{"formula": "Magnéli phase Ti5O9", "xc": "r2SCAN+rVV10//rev-vdW-DF2", "remark": "open d shells are described poorly without a U; a lower electronic state may exist; only collinear orders in a small cell were searched", "net magnetisation per formula unit [Bohr magnetons]": 1.99, "maximum local moment m_max [Bohr magnetons]": 0.40}
{"formula": "α-TiBr3", "xc": "rev-vdW-DF2", "remark": "has imaginary modes; open d shells are described poorly without a U; only collinear orders in a small cell were searched", "net magnetisation per formula unit [Bohr magnetons]": 1, "maximum local moment m_max [Bohr magnetons]": 0.91}
{"formula": "vanadium chloride (VCl4)", "sg": "P21/c, #14", "xc": "RPBE//rev-vdW-DF2", "remark": "open d shells are described poorly without a U; only collinear orders in a small cell were searched", "net magnetisation per formula unit [Bohr magnetons]": 1, "maximum local moment m_max [Bohr magnetons]": 0.96}
{"formula": "CdI2-type VI2", "sg": "P-3m1, #164", "xc": "optB88-vdW//rev-vdW-DF2", "remark": "open d shells are described poorly without a U; only collinear orders in a small cell were searched", "net magnetisation per formula unit [Bohr magnetons]": 0.00, "maximum local moment m_max [Bohr magnetons]": 2.68}
{"formula": "PdF3", "sg": "R-3c", "experiment": "PdF3 (R-3): ordered moment = 1.75 μB (powder, for Pd, neutron diffraction)", "xc": "r2SCAN+rVV10//rev-vdW-DF2", "remark": "open d shells are described poorly without a U; only collinear orders in a small cell were searched", "net magnetisation per formula unit [Bohr magnetons]": 1, "maximum local moment m_max [Bohr magnetons]": 0.77}
{"formula": "MoOBr3", "sg": "P21/c, #14", "xc": "rev-vdW-DF2", "remark": "open d shells are described poorly without a U; only collinear orders in a small cell were searched", "net magnetisation per formula unit [Bohr magnetons]": 0.00, "maximum local moment m_max [Bohr magnetons]": 0.72}
{"formula": "beta-Nb3Br8", "xc": "rev-vdW-DF2", "remark": "open d shells are described poorly without a U; only collinear orders in a small cell were searched", "net magnetisation per formula unit [Bohr magnetons]": 0.00, "maximum local moment m_max [Bohr magnetons]": 0.09}
{"formula": "β-TiCl3", "sg": "P63/mcm, #193", "xc": "r2SCAN+rVV10//rev-vdW-DF2", "remark": "has imaginary modes; open d shells are described poorly without a U; only collinear orders in a small cell were searched", "net magnetisation per formula unit [Bohr magnetons]": 0.00, "maximum local moment m_max [Bohr magnetons]": 0.55}